r2SCAN+U run on LuV0.75Co0.25O3 (Pnma), random solid solution finished: average magnitude of the local V spin moment (atomic spheres) = 1.28 Bohr magnetons, average magnitude of the local Co spin moment (atomic spheres) = 2.15 Bohr magnetons
r2SCAN with HSE06 band edges run on ternary skutterudite Rh2Ge3Se3 (R-3), oxygen atom occupying a selenium lattice site, 18f (0.05, 0.6, 0.6), growth conditions giving the lowest defect formation energy finished: formation energy (charge 0, Fermi level at VBM) = 1.83 eV, formation energy (charge -3, Fermi level at VBM) = 4.87 eV, formation energy (charge -4, Fermi level at VBM) = 6.16 eV
HSE06 run on zinc-blende ZnSe (F-43m), In on Zn's site finished: (+/0) thermodynamic transition level above the valence band edge = 2.40 eV, (+/0) thermodynamic transition level below the conduction band edge = 0.02 eV; vs measured: ZnSe (F-43m): defect level below the conduction band 0.0289 eV (for In, donor), defect level below the conduction band 28.2 meV (for In, donor, Zn site)
HSE06 run on wurtzite GaN (P63mc), Sc on Ga's site next to a vacancy of Ga (remark: Sc_Ga–v_Ga can rearrange into a lower defect) finished: pair binding energy (positive if bound) for E_F at the VBM = -0.08 eV, pair binding energy (positive if bound) for E_F at midgap = 0.17 eV, pair binding energy (positive if bound) for E_F at the CBM = 0.24 eV, pair binding energy (positive if bound) for neutral pair from neutral constituents = 0.08 eV
r2SCAN with HSE06 band edges run on columbite-type MgV2O6, oxygen self-interstitial (remark: further charges may be stable) finished: (2+/+) thermodynamic transition level above the valence band edge = 1.01 eV, (2+/+) thermodynamic transition level below the conduction band edge = 2.55 eV, (+/0) thermodynamic transition level above the valence band edge = 1.55 eV, (+/0) thermodynamic transition level below the conduction band edge = 2.01 eV
r2SCAN+rVV10 with HSE06 band edges run on orthorhombic MgHg2Se3 (Imm2), lithium atom occupying a magnesium lattice site, in the growth limit that most favours this defect finished: formation energy (charge 0, Fermi level at VBM) = 0.84 eV, formation energy (charge -1, Fermi level at VBM) = 0.87 eV
r2SCAN with HSE06 band edges run on orthorhombic BaSi2O2N2 (Pbcn), nitrogen vacancy, in the growth limit that most favours this defect finished: formation energy (E_F = E_g/2) = 2.22 eV
r2SCAN+rVV10 run on rhombohedral SmBrClF (R3m) finished: d_NN(Sm–F) = 2.32 Å, d_NN(Cl–F) = 2.89 Å, d_NN(Sm–Br) = 3.04 Å
r²SCAN run on Ag1.467Cu0.533ZnSnS4 (I-42m), random alloy finished: mixing energy = 8.2 meV atom⁻¹, interaction parameter Ω = 0.168 eV per shared site, mass density = 4.75 g/cm^3, deviation from Vegard's law, (V − V_Vegard)/V_Vegard = -0.1 %
r²SCAN run on hexagonal Na2O2 (P-62m), (10-11) surface, top layer a half-occupied layer of Na, then Na and O, from the bulk band edges finished: IP = 2.90 eV
r2SCAN+U run on VWO4 (Cmmm) finished: enthalpy of formation = -2.33 eV/atom
r²SCAN run on tetragonal TaPd (P4/nmm), (100) surface, top layer TaPd, then TaPd finished: surface energy per unit area = 2.70 J/m^2
HSE06 run on hexagonal LiBeSb (P6_3mc), (11-20) surface, top layer LiBeSb, then LiBeSb, from the bulk band edges finished: electron affinity = 2.66 eV
r²SCAN run on monoclinic Cu2HgGeSe3S (Cm), (001) surface, top layer a half-occupied layer of Cu, then 2 Se and, on the other side, top layer a half-occupied layer of Cu, then Se finished: average surface energy = 0.32 J/m^2, mean surface stress (f_xx + f_yy)/2 (tension positive) = 0.1 N/m
HSE06 run on orthorhombic Y3GaS6 (Cmc2_1), zirconium atom occupying an yttrium lattice site, Wyckoff site 4a, x = 0, y = 0.1, z = 0 finished: (+/0) thermodynamic transition level above the valence band edge = 2.54 eV, (+/0) thermodynamic transition level below the conduction band edge = 0.55 eV, (0/-) thermodynamic transition level above the valence band edge = 2.60 eV, (0/-) thermodynamic transition level below the conduction band edge = 0.50 eV
CCSD(T) embedded in RPA+ run on tetragonal SrTiO3, Cl(i) migration, charge state +1 (remark: In earlier runs, with structures that HSE06 relaxed itself, its barrier was 1.65 eV, so r2SCAN's may not suit this or the later methods; this method missed its lab check) finished: E_mig for diffusion in three dimensions = 1.67 eV
r²SCAN run on tetragonal UCoAs2 (P4/nmm) finished: magnetic moment per atom = 0.14 Bohr magnetons per atom; vs measured: saturation moment per atom 0.45 μB
r2SCAN+rVV10 run on orthorhombic Sr2GaAlSe5 (Cmc2_1), self-trapped hole (STH) finished: trapping energy E_trap = 0.14 eV, energy level above the valence band maximum = 0.88 eV, structural distortion energy ΔE_dist = 0.74 eV
r²SCAN run on MgSiO3 orthopyroxene, neutral silicon vacancy, Si-rich chemical potential, lattice site 8c, frac. coords. [0.05, 0.73, 0.66] finished: defect formation enthalpy ΔH_f = 12.83 eV
r2SCAN+U run on CuNiO2 (C2/m), (11-2) surface, ending in O over CuNi finished: surface energy per unit area = 1.23 J/m^2
HSE06 run on triclinic Cu4In3AlSe8 (P1), (001) surface, top layer Se, then In and Se, from the bulk band edges finished: electron affinity = 4.57 eV
r2SCAN+rVV10 with HSE06 band edges run on hexagonal Rb2Zn2AsP (P-6m2), carbon atom occupying a phosphorus lattice site (remark: further charges may be stable) finished: number of unpaired electrons in the 0 charge state = 1, number of unpaired electrons in the -1 charge state = 0.00
r²SCAN run on tetragonal NbSiAs (P4/nmm), isolated P solute atom (remark: it replaces As) finished: solution energy E_sol at solute saturation = 0.12 eV, volume change of the host lattice = -3.1 Å³ per solute atom
r²SCAN run on monoclinic Cu2Ga2Se3S (C2) finished: enthalpy of formation = -0.60 eV/atom
r²SCAN run on orthorhombic La(CN2)F (Cmcm), (100) surface, top layer La(CN2)F, then La(CN2)F, from the bulk band edges finished: IP = 4.97 eV
r²SCAN run on orthorhombic Sm3Ir2Si2 (Cmcm), (001) surface, top layer SmIr, then Sm finished: electron work function = 3.31 eV
r2SCAN+rVV10 with HSE06 band edges run on rhombohedral Sb2Te3, iron at an interstitial site (remark: further charges may be stable) finished: number of unpaired electrons in the +2 charge state = 4, number of unpaired electrons in the +1 charge state = 3, number of unpaired electrons in the 0 charge state = 2
HSE06 run on Zn0.75Ni0.25Cr2O4 (Fd-3m), random solid solution finished: calculated bandgap = 3.90 eV
r2SCAN+rVV10 with HSE06 band edges run on monoclinic Cd3Se2S (Cc), sulfur vacancy, in the growth limit that most favours this defect (remark: further charges may be stable) finished: formation energy (charge +2, Fermi level at VBM) = -0.47 eV, formation energy (charge 0, Fermi level at VBM) = 1.37 eV
HSE06 run on hexagonal Ba5In2Al2IrO13Cl (P6_3/mmc), (0001) surface, top layer a half-occupied layer of BaOCl, then Al, from the bulk band edges finished: IP = 5.72 eV
r²SCAN run on D019 WCo3 (P63/mmc), dilute Ag solute (remark: it replaces Co; with a chemical potential of 0.0 eV for the replaced atom) finished: E_sol relative to the pure solute element = 1.96 eV
r2SCAN with HSE06 band edges run on petedunnite (CaZnSi2O6), cobalt atom occupying a zinc lattice site (remark: further charges may be stable) finished: number of unpaired electrons in the 0 charge state = 3, number of unpaired electrons in the -1 charge state = 2